tetragonal YSi2, +1.5% biaxial (001) strain at constant perpendicular cell length by PET-OMat-S (machine-learned potential) → total energy per atom referenced to zero strain 4.727 meV atom⁻¹, average in-plane normal stress (+ tensile, − compressive) 2.514 GPa
hcp Hf by rMS-RPBEl → D(E) averaged from about 0.2 eV below to about 0.2 eV above EF 0.762 states/eV per atom, average vF 4.166 10⁵ m/s, direction-averaged Drude plasma frequency 4.285 eV, intraband plasma frequency ωp (E ∥ ab) 4.212 eV, Drude plasma energy ħω_p along the c axis 4.429 eV, ρ × λ (directional average) 13.63 10⁻¹⁶ Ω m²
Sb2SSeTe in P21/m, (010) in-plane biaxial strain of +2% by rVV10 → total energy per atom referenced to zero strain 3.705 meV atom⁻¹, average in-plane normal stress (+ tensile, − compressive) 0.899 GPa
WPt2Ni in I-4m2 by N12 → D(E) averaged from about 0.2 eV below to about 0.2 eV above EF 0.658 states/eV per atom, average vF 3.928 10⁵ m/s
RbNiSe2 in I-4m2 by r2SCAN+rVV10 → average volume per atom 24.9 Å3/atom
scheelite ZrGeO4, (001) in-plane biaxial strain of +1.5% by PET-MAD-S 1.6 (machine-learned potential) (remark: without LO-TO splitting) → ω_max(Γ) 760 cm⁻¹ [measured: unstrained ZrGeO4 (I41/a): highest zone-centre phonon = 802 cm⁻¹ (powder, Raman spectroscopy)]
B2NP in P-4m2 by DSH → computed band-gap energy 2.21 eV
K2InScS4 in P-3m1 by LAK → E_f -1.64 eV per atom
HfPtGe in P-62m by HSE06 → computed band-gap energy 0.00 eV
Ti6Ga2O in P-3m1 by HSE06 → computed band-gap energy 0.00 eV
ZrCu2Ga in Fm-3m by WC → D(E) averaged from about 0.2 eV below to about 0.2 eV above EF 0.299 states/eV per atom, average vF 7.433 10⁵ m/s
CaGeI4 in C2/m by vdW-DF2 → lowest zone-centre optic mode frequency (negative when imaginary) -26.73 cm⁻¹
SrMg2Ti2O7 in Imm2 by r2SCAN (remark: without LO-TO splitting) → ω_max(Γ) 781 cm⁻¹
Hf2ZrS4Te2 in P3m1 by rVV10 → lowest zone-centre optic mode frequency (negative when imaginary) 18.21 cm⁻¹
Zr3N2 in R-3m, at 4.5 gigapascals by r2SCAN+SOC (remark: doubtful: the average over energy may be far from the value at the Fermi level itself, and can even change the other way) → D(E) averaged from about 0.2 eV below to about 0.2 eV above EF 0.423 states/eV per atom
CsNO3 in Pmmn, +2% biaxial strain in the (100) plane by PET-MAD-S 1.6 (machine-learned potential) → total energy per atom referenced to zero strain 2.071 meV atom⁻¹, average in-plane normal stress (+ tensile, − compressive) 0.895 GPa
rutile SnO2 in P42/mnm, +2.4% [001]/[110] shear strain by PBEsol → computed min. direct gap 0.914 eV [measured: unstrained SnO2 (P42/mnm): band gap = 3.59 eV]
La6Cu2SiGeSe14 in P3, -1.2% uniaxial strain along [1-100] by r2SCAN → average volume per atom 25.7 Å3/atom
SrGaInS4 in P4/nbm by r2SCAN (remark: without LO-TO splitting) → ω_max(Γ) 379 cm⁻¹
ScPdAuSn in F-43m, using the ScPdCuSn cell parameters by MS-PBEl → D(E) averaged from about 0.2 eV below to about 0.2 eV above EF 0.372 states/eV per atom, average vF 6.701 10⁵ m/s
Cs3RbAuBr3 in Amm2 by PBEsol (remark: doubtful) → directionally averaged hole effective mass (harmonic mean) 2.047 m_e
Ta2CuAl5 in P4/mmm by PET-OMAD-S (machine-learned potential) → G_VRH 79.01 GPa, Hill-averaged Young's modulus 196.0 GPa, C11 202.3 GPa, C12 123.1 GPa, C13 64.16 GPa, C33 227.6 GPa
VPtS2Se2 in P3m1 by r2SCAN-L → net spin moment 0.18 μB/atom
Cs3Rb5S4 in Pm by HISS+SOC → computed min. direct gap 3.334 eV